Simulation summary

With MACE-MPA-0 (machine-learned potential), we obtain for Ca3Zn2P4 (space group C2/m) a ΘD (elastic) of 396.2 K.
Calculations on WPt (space group Pmma) (in the VPt lattice) with LDA yield a ⟨vF⟩ of 4.364 10⁵ m/s.
Calculations on LiFe2IO6 (space group R3) with PBEsol yield a V/N of 11.1 Å^3/atom.
Calculations on Pd2In3 (space group P-3m1) with r2SCAN yield a calculated density of 9.268 g/cm^3, an average nearest-neighbor distance of 2.756 Å and a d_max from In to its first coordination shell of 3.289 Å.
Calculations on YGa4ScN6 (space group P3m1) with HSE06 yield an electron effective mass of 0.24 m0.
Calculations on Cu2Ga2TeSe3 (space group C2) with r²SCANh (remark: doubtful: it includes the strain energy of another functional's geometry) yield a mixing enthalpy with respect to I-42d CuGaSe2 and I-42d CuGaTe2 of 14.11 meV atom⁻¹.
Calculations on ZrSn2Se6 (space group R-3) with rVV10 yield a V/N of 27.0 Å^3/atom.
With SevenNet-0 (machine-learned potential), we obtain for NaMgAsO4 (space group I-4) a polycrystalline shear modulus in the Voigt-Reuss-Hill approximation of 17.85 GPa, a VRH Young's modulus of 46.86 GPa, an elastic stiffness constant C11 of 68.17 GPa, an elastic stiffness constant C12 of 27.18 GPa, an elastic stiffness constant C13 of 33.66 GPa and an elastic stiffness constant C33 of 51.87 GPa.
With HSE06, we obtain for InMnO3 (space group P63/mmc) (3 GPa) a net spin moment of 0.80 Bohr magnetons per atom.
Calculations on CsBrF2 (space group Pnnm) (at 2 GPa) with r2SCAN yield a d_max from F to its first coordination shell of 1.968 Å and a volume strain εV of -14.53 %.
With HSE06, we obtain for Cr2Mn3Al (space group P4/mmm) (20 GPa) a near-Fermi-level density of states (DOS, window half-width ≈ 0.2 eV) of 0.231 states/eV per atom.
With revTPSS, we obtain for AlB3P2As2 (space group P3m1) (+2% biaxial strain parallel to (0001), zero out-of-plane strain) a near-Fermi-level density of states (DOS, window half-width ≈ 0.2 eV) of 0.096 states/eV per atom.
With r2SCAN, we obtain for strontium zinc oxide (SrZnO2) (space group R-3m) (6 GPa) a V/N of 17.2 Å^3/atom. Experimentally, SrZnO2 (Pnma) at ambient pressure has a volume of 13.90 Å³/atom (diffraction).
With PBEsol, we obtain for Nb2Al3 (space group P4/m) (in the Zr2Al3 lattice) a room-temperature resistivity of 52.8 micro-ohm cm.
With HSE06, we obtain for Ni3AgN (space group Pm-3m) ((001) in-plane biaxial strain of +3%) a net spin moment of 0.40 Bohr magnetons per atom.
Calculations on Li2LuO6Cl (space group R-3) (8 GPa) with PBEsol yield a low-frequency dielectric constant of 15.3.
Calculations on Ga3P2Sb (space group I-4m2) with HSE03 yield a calculated minimum direct energy gap of 1.055 eV. Experimentally, Ga3P2Sb (alloy, F-43m) has a band gap of 1.65 eV (film).
Calculations on TaMo2CrO6 (space group R3) with PBEsol (remark: doubtful) yield a compression modulus of 230 GPa.
With SevenNet-0 (machine-learned potential), we obtain for Mg2La2Ag3AuGa2 (space group C2) a V/N of 22.6 Å^3/atom.
Calculations on Ta3W (space group Cmcm) (in the V3W lattice) with PBEsol yield a near-Fermi-level density of states (DOS, window half-width ≈ 0.2 eV) of 0.793 states/eV per atom.
With PBEsol, we obtain for SnHf3CGe3 (space group P3m1) (in the SnPb3CGe3 lattice) a calculated energy band gap of 0.00 eV.
Calculations on MnAl5 (space group P-62m) ((0001) in-plane biaxial strain of +1.5%) with r2SCAN yield a strain component in the direction normal to (0001) of -0.756 %.
With HSE06, we obtain for InAl3N3P (space group P3m1) a near-Fermi-level density of states (DOS, window half-width ≈ 0.2 eV) of 0.047 states/eV per atom.
With LDA, we obtain for K2Sb2SSe3 (space group P1) an electron effective mass of 0.30 m0.
Calculations on ordered In0.5Ga0.5As (space group Cm) with HSE06 yield a calculated minimum direct energy gap of 0.640 eV. As measured, In0.5Ga0.5As (alloy, F-43m) has a band gap of 0.72 eV (polycrystal, 300 K, direct, n = 5e16 to 2.5e18 cm-3, photoconductivity).
With TASK, we obtain for Ba4SrAu2S4O4 (space group Immm) an electron effective mass of 0.47 m0.
With LDA, we obtain for MgLi2SiSSe3 (space group Cm) an enthalpy of formation of -1.04 eV atom⁻¹.
With SevenNet-l3i5 (machine-learned potential), we obtain for Hf4ZrCu (space group P4/mmm) a lowest zone-centre optic mode frequency (negative when imaginary) of 38.53 cm-1.
With HSE06, we obtain for beta-cristobalite silica (space group I-42d) ((100) in-plane biaxial strain of +3%) a V/N of 16.6 Å^3/atom. Measurements on unstrained SiO2 (P3221) find a volume of 12.56 Å³/atom (diffraction).
With PBEsol, we obtain for delafossite copper indium oxide (space group R-3m) (+1% [0001] uniaxial strain) (remark: without LO-TO splitting) a highest optical phonon frequency at Γ of 650 cm-1. In the lab, unstrained CuInO2 (3-layer polytype, R-3m) shows a highest zone-centre phonon of 678 cm⁻¹ (powder, Raman).
Calculations on Ga2AlAs3 (space group Pmm2) with r2SCAN yield an enthalpy of formation of -0.52 eV atom⁻¹.
With SevenNet-0 (machine-learned potential), we obtain for CsYS2O8 (space group P-3m1) an enthalpy of formation of -2.15 eV atom⁻¹.